DFT results

We ran HSE12s on Li2AgBiBr6 (R3, rhombohedral) and found that its theoretical E_g is 3.69 eV.
We ran DFT-HSE06 on Sr2ScNbO6 (Fm-3m, cubic) and found that its theoretical E_g is 4.33 eV.
When Al6P3AsSb2 (P3m1) (+1% uniaxial strain along [0001]) is calculated with DFT-PBEsol (remark: doubtful: the gap is so narrow that the bands may be crossed or inverted), the theoretical E_g is 0.10 eV.
We ran DFT-HSE06 on Li3Lu2ScPt3Sn3 (Imm2, orthorhombic) and found that its theoretical E_g is 1.02 eV.
When TiS (P63/mmc) (-2.4% uniaxial strain along [1-100]) is calculated with r2SCAN+rVV10, the theoretical E_g is 0.00 eV.
We ran DFT-HSE06 on lonsdaleite Ge (+1.5% shear strain between [0001] and [11-20]) and found that its theoretical E_g is 0.30 eV.
When Na2SiSeO6 (R3, rhombohedral) is calculated with GW (G₀W₀@r2SCAN), the theoretical E_g is 6.02 eV.
We ran DD-r2SCANH on SrAl2C2 (P-3m1, trigonal) and found that its theoretical E_g is 1.29 eV.
We ran HSE06+D3(BJ) on VSnS2Se2 (P-3m1, trigonal) (-1% biaxial strain in the (0001) plane) (remark: doubtful) and found that its theoretical E_g is 0.31 eV.
When PbZn3Se2Te2 (Amm2) (on the lattice of PbCd3Se2Te2) is calculated with DD-RSH-CAM, the theoretical E_g is 1.65 eV.
We ran r2SCAN+D4 on ordered In0.5Ga0.5S0.25Se0.75 (Pm, monoclinic) (-3% biaxial strain in the (001) plane, other dimensions held) and found that its theoretical E_g is 1.57 eV.
When ordered ZnSnS1.5Se0.5 (Cm, monoclinic) is calculated with DFT-HSE06, the theoretical E_g is 1.57 eV.
When Sc2BiSe (R-3m, rhombohedral) (on the lattice of In2BiSe) is calculated with PBEsol+SOC, the theoretical E_g is 0.00 eV.
We ran DFT-PBEsol on Sc3TiBi2P2 (P3m1, trigonal) and found that its theoretical E_g is 0.00 eV.
When ScAlTa2O8 (P2/m, monoclinic) is calculated with RS-DDH, the theoretical E_g is 4.33 eV.
When kesterite Cu2CdGeS4 (I-4) is calculated with DFT-r2SCAN, the theoretical E_g is 0.79 eV. Experiment gives Cu2CdGeS4 (orthorhombic wurtzite-like, Pmn21) a band gap of 2.05 eV (quoted from earlier experiment).
We ran DFT-PBEsol on 2H-AlP and found that its theoretical E_g is 1.82 eV. Experiment gives AlP (F-43m) a band gap of 2.42 eV (298 K).
We ran PBEsol+DMFT on NiNbP2 (P6_3/mmc, hexagonal) (on the lattice of NiMoP2) and found that its theoretical E_g is 0.00 eV.
We ran DFT-HSE06 on Pt5Ga (Cmmm, orthorhombic) and found that its theoretical E_g is 0.00 eV.
We ran DD-RSH-CAM+SOC on zircon-type LuPO4 (I41/amd) and found that its theoretical E_g is 10.21 eV. As measured, LuPO4 (I41/amd) has an optical gap of 8.6 eV (host exciton creation energy).
We ran DFT-HSE06 on Mg2GaSi (Amm2, orthorhombic) and found that its theoretical E_g is 0.00 eV.
When rhombohedral LaCuO3 is calculated with AM05+U, the theoretical E_g is 0.00 eV.
We ran LC-ωPBE+SOC on monoclinic BaCO3 (P2_1/m, monoclinic) and found that its theoretical E_g is 11.91 eV.
When ordered ZnS0.25Se0.25Te0.5 (R3m, rhombohedral) is calculated with DFT (LDA), the theoretical E_g is 0.26 eV.